Computed values

tetragonal CuMoNb2 (space group P4/mmm) | DFT-r2SCAN | elastic tensor component C13 137.7 GPa | elastic tensor component C33 272.9 GPa | elastic tensor component C44 57.10 GPa | ν_H 0.347 | aggregate compressional wave velocity V_P 5.600 km/s | isotropic aggregate V_S 2.708 km/s
KInI3 (space group R-3) | DFT-PBEsol | elastic tensor component C13 12.14 GPa | elastic tensor component C33 16.85 GPa | elastic tensor component C44 6.50 GPa | ν_H 0.357 | aggregate compressional wave velocity V_P 2.216 km/s | isotropic aggregate V_S 1.044 km/s
tetragonal Ni5Fe2Cr (space group I4/mmm) | DFT-r2SCAN (remark: doubtful: it relaxed to a cell whose proportions differ from the given one's by over 8%) | elastic tensor component C13 160.9 GPa | elastic tensor component C33 242.2 GPa | elastic tensor component C44 127.9 GPa | max. atomic spin moment m_s 3.204 μB | ν_H 0.300 | aggregate compressional wave velocity V_P 5.858 km/s
tetragonal CdGaFe6 (space group P4/mmm) | DFT-HSE06 (remark: doubtful: it relaxed to a cell whose proportions differ from the given one's by over 8%) | elastic tensor component C13 117.5 GPa | elastic tensor component C33 140.1 GPa | elastic tensor component C44 111.8 GPa | max. atomic spin moment m_s 3.171 μB | ν_H 0.312
K2CdSnBr6 (space group R3) | AM05 | elastic tensor component C13 16.85 GPa | elastic tensor component C33 22.88 GPa | elastic tensor component C44 7.36 GPa | ν_H 0.362 | aggregate compressional wave velocity V_P 2.840 km/s | isotropic aggregate V_S 1.320 km/s
tetragonal In4Cr2Ca (space group I4/mmm) | DFT-r2SCAN (remark: not the ground state) | elastic tensor component C13 23.32 GPa | elastic tensor component C33 102.2 GPa | elastic tensor component C44 17.21 GPa | max. atomic spin moment m_s 3.994 μB | ν_H 0.292 | aggregate compressional wave velocity V_P 3.694 km/s
Sc2S2Se (space group R-3m) | r2SCAN+D3(BJ) | elastic tensor component C13 13.31 GPa | elastic tensor component C33 48.49 GPa | elastic tensor component C44 9.87 GPa | ν_H 0.264
tetragonal ZnCe3N (space group P4/mmm), at the lattice parameters of La3ZnN | DFT-PBEsol | elastic tensor component C13 24.75 GPa | elastic tensor component C33 38.61 GPa | elastic tensor component C44 39.01 GPa | max. atomic spin moment m_s 0.257 μB | ν_H 0.194 | aggregate compressional wave velocity V_P 3.051 km/s
hexagonal Mn4C2PSe (space group P-6m2) | DFT-PBEsol | elastic tensor component C13 152.9 GPa | elastic tensor component C33 265.6 GPa | elastic tensor component C44 25.05 GPa | max. atomic spin moment m_s 1.747 μB | ν_H 0.377 | aggregate compressional wave velocity V_P 6.218 km/s
hexagonal GaMn6Ge (space group P-6m2) | DFT-r2SCAN | elastic tensor component C13 16.43 GPa | elastic tensor component C33 159.9 GPa | elastic tensor component C44 67.76 GPa | max. atomic spin moment m_s 3.626 μB | ν_H 0.102 | aggregate compressional wave velocity V_P 4.464 km/s
PuIr3B2 (space group P6/mmm) | DFT-r2SCAN | elastic tensor component C13 161.9 GPa | elastic tensor component C33 503.2 GPa | elastic tensor component C44 149.8 GPa | max. atomic spin moment m_s 4.937 μB | ν_H 0.263 | aggregate compressional wave velocity V_P 5.139 km/s
rhombohedral Al4CuGdGe2 (space group R-3m) | DFT-PBEsol | elastic tensor component C13 44.53 GPa | elastic tensor component C33 154.9 GPa | elastic tensor component C44 58.75 GPa | max. atomic spin moment m_s 6.959 μB | ν_H 0.232 | aggregate compressional wave velocity V_P 5.531 km/s
tetragonal Sc2TeN (space group P4/mmm) | DFT-PBEsol | elastic tensor component C13 30.99 GPa | elastic tensor component C33 243.4 GPa | elastic tensor component C44 38.52 GPa | ν_H 0.243 | aggregate compressional wave velocity V_P 5.930 km/s | isotropic aggregate V_S 3.453 km/s
tetragonal Ga3Cr (space group I4/mmm) | DFT-PBEsol (remark: not the ground state) | elastic tensor component C13 65.86 GPa | elastic tensor component C33 184.3 GPa | elastic tensor component C44 50.08 GPa | max. atomic spin moment m_s 2.244 μB | ν_H 0.279 | aggregate compressional wave velocity V_P 4.928 km/s
hexagonal LuTlTe2 (space group P63/mmc) | DFT-r2SCAN | elastic tensor component C13 21.93 GPa | elastic tensor component C33 62.73 GPa | elastic tensor component C44 21.05 GPa | ν_H 0.256 | aggregate compressional wave velocity V_P 2.810 km/s | isotropic aggregate V_S 1.610 km/s
tetragonal AlNaGeSe4 (space group I-4) | DFT-PBEsol | elastic tensor component C13 16.78 GPa | elastic tensor component C33 22.17 GPa | elastic tensor component C44 14.48 GPa | ν_H 0.292 | aggregate compressional wave velocity V_P 2.961 km/s | isotropic aggregate V_S 1.605 km/s
tetragonal AuPdV2 (space group P4/mmm) | DFT-HSE06 | elastic tensor component C13 138.2 GPa | elastic tensor component C33 339.9 GPa | elastic tensor component C44 121.3 GPa | ν_H 0.297 | aggregate compressional wave velocity V_P 5.402 km/s | isotropic aggregate V_S 2.903 km/s
hexagonal PtCo6Ir (space group P-6m2) | DFT (LDA) | elastic tensor component C13 157.2 GPa | elastic tensor component C33 484.7 GPa | elastic tensor component C44 119.2 GPa | max. atomic spin moment m_s 1.489 μB | MAE (positive for easy axis) 0.139 meV per atom | MAE per unit volume (positive for easy-axis anisotropy) 2.008 MJ/m³
trigonal PtZr2S6 (space group P-3m1) | r2SCAN+D3(BJ) | elastic tensor component C13 12.84 GPa | elastic tensor component C33 37.93 GPa | elastic tensor component C44 13.68 GPa | ν_H 0.218
rhombohedral SnLa2I2 (space group R-3m) | optPBE-vdW | elastic tensor component C13 10.57 GPa | elastic tensor component C33 23.08 GPa | elastic tensor component C44 8.37 GPa | ν_H 0.264
hexagonal Mn3Sn (space group P63/mmc) | DFT-PBEsol | elastic tensor component C13 97.17 GPa | elastic tensor component C33 347.3 GPa | elastic tensor component C44 66.00 GPa | max. atomic spin moment m_s 1.659 μB | ν_H 0.304 | aggregate compressional wave velocity V_P 5.571 km/s; vs experiment: C13 = 18.1 GPa (hexagonal kagome, antiferromagnetic, single crystal, 300 K, resonant ultrasound spectroscopy), C33 = 165.3 GPa (hexagonal kagome, antiferromagnetic, single crystal, 300 K, resonant ultrasound spectroscopy), C44 = 52 GPa (hexagonal kagome, antiferromagnetic, single crystal, 300 K, resonant ultrasound spectroscopy), ordered moment = 3 μB (hexagonal, AB-stacked breathing kagome, for Mn, neutron diffraction)
tetragonal AlNaSiTe4 (space group I-4) | vdW-DF-C09 | elastic tensor component C13 12.05 GPa | elastic tensor component C33 16.91 GPa | elastic tensor component C44 13.25 GPa | ν_H 0.256 | aggregate compressional wave velocity V_P 2.616 km/s | isotropic aggregate V_S 1.497 km/s
rhombohedral La2MgSiS6 (space group R-3) | DFT-r2SCAN | elastic tensor component C13 38.16 GPa | elastic tensor component C33 110.0 GPa | elastic tensor component C44 11.88 GPa | ν_H 0.371 | aggregate compressional wave velocity V_P 4.764 km/s | isotropic aggregate V_S 2.156 km/s
tetragonal ordered In0.8Al0.2P0.6Sb0.4 (space group I-4m2) | DFT-r2SCAN | elastic tensor component C13 45.91 GPa | elastic tensor component C33 85.57 GPa | elastic tensor component C44 40.17 GPa | ν_H 0.278 | hardness (Vickers, empirical estimate) 4.692 GPa | aggregate compressional wave velocity V_P 4.569 km/s